First-principles data

tetragonal intermetallic Hf5Hg (space group P4/mmm) by MACE-MPA-0 (machine-learned potential) => average volume per atom 22.0 Å³ per atom
cubic intermetallic GdMnCo4 (space group F-43m) by SevenNet-0 (machine-learned potential) (remark: not the ground state) => average volume per atom 13.7 Å³ per atom
Hf8TeSeS2 (space group Imm2) by PBEsol => average volume per atom 20.2 Å³ per atom
zinc-blende ZnS (space group F-43m) by PET-OMAD-S (machine-learned potential) => average volume per atom 19.2 Å³ per atom; vs experiment: volume 19.09 Å³/atom (diffraction)